First-principles data

Ca3RuAg (space group Im-3) by r²SCAN -> D_calc 3.71 g/cm^3, decomposition energy ΔEd (compound minus competing phases) 370 meV/atom, cohesion energy 2.86 eV/atom, D(EF) 0.60 per eV per atom
YbKO₂ (space group P6₃/mmc, No. 194) by GGA-PBEsol -> f-electron excitation energy to the unoccupied bands in the Hubbard-I approximation 6.8 eV
HfGa₂Br₆ (space group P-31m, No. 162) by r2SCAN+rVV10 -> magnetic moment 0.00 μB/atom
HfCs₂Se₃ (space group C2/m, No. 12) by GGA-PBE -> D_calc 4.36 g/cm^3, decomposition energy ΔEd (compound minus competing phases) 52 meV/atom, cohesion energy 3.96 eV/atom
ScNaSe₂ (space group R-3m, No. 166) by r2SCAN+rVV10 -> magnetic moment 0.00 μB/atom
FeP₂O₇ (space group C2, No. 5) by r2SCAN+U -> formation energy from the elements -2.04 eV/atom
PuCs₂O₄ (space group I4/mmm, No. 139) by r²SCAN -> magnetic moment 0.00 μB/atom
β-tantalum oxynitride by HSE -> calculated direct gap Eg^dir 3.40 eV, D_calc 11.01 g/cm^3, decomposition energy ΔEd (compound minus competing phases) -38 meV/atom; vs lab value: smallest direct gap 2.67 eV (powder, optical)
CuCsF₄ (space group P4/mmm, No. 123) by GGA-PBE -> magnetic moment 0.00 μB/atom
BeBO₂Br (space group P2₁, No. 4) by r2SCAN+rVV10 -> shear modulus μ 23 GPa, elastic modulus (E) 54 GPa
AuBeRbS₂ (space group Cccm, No. 66) by HSEsol -> calculated energy gap 1.88 eV
Be₃Co₂Hf (space group P6/mmm, No. 191) by GGA-PBE -> incompressibility 163 GPa
Fe₂Co₃Ca₂O₁₀ (space group P1, No. 1) by r²SCAN -> volume per atom 11.2 Å³ per atom
ZnLu₄Sr₂O₉ (space group C2/m, No. 12) by r²SCAN -> formation energy from the elements -3.34 eV/atom
Ir₃CoFe₄ (space group P4/mmm, No. 123) by GGA-PBE -> formation energy from the elements -0.02 eV/atom
MoTaN (space group P4/nmm, No. 129) by GGA-PBE -> volume per atom 12.5 Å³ per atom; vs lab value: volume 12.34 Å³/atom (diffraction)
InZnYS₄ (space group Imma, No. 74) by HSE -> calculated energy gap 1.47 eV
Bi₂MgSr₂ (space group Cmc2₁, No. 36) by GGA-PBE -> volume per atom 36.4 Å³ per atom
LaTlOSe (space group C2/m, No. 12) by r²SCAN -> volume per atom 25.6 Å³ per atom
CaY2ZrO6 (space group P21) by r²SCAN -> magnetic moment 0.00 μB/atom
Au₃CsS₂ (space group P6₃/mmc, No. 194) by HSEsol -> calculated energy gap 2.08 eV
IrCoTmB₂ (space group Fdd2, No. 43) by GGA-PBE -> shear modulus μ 41 GPa, elastic modulus (E) 114 GPa
CsRbTeS2 (space group Pmn21) by HSE -> calculated direct gap Eg^dir 1.82 eV
CrLi₂O₃ (space group C2/m, No. 12) by r2SCAN+U -> magnetic moment 0.00 μB/atom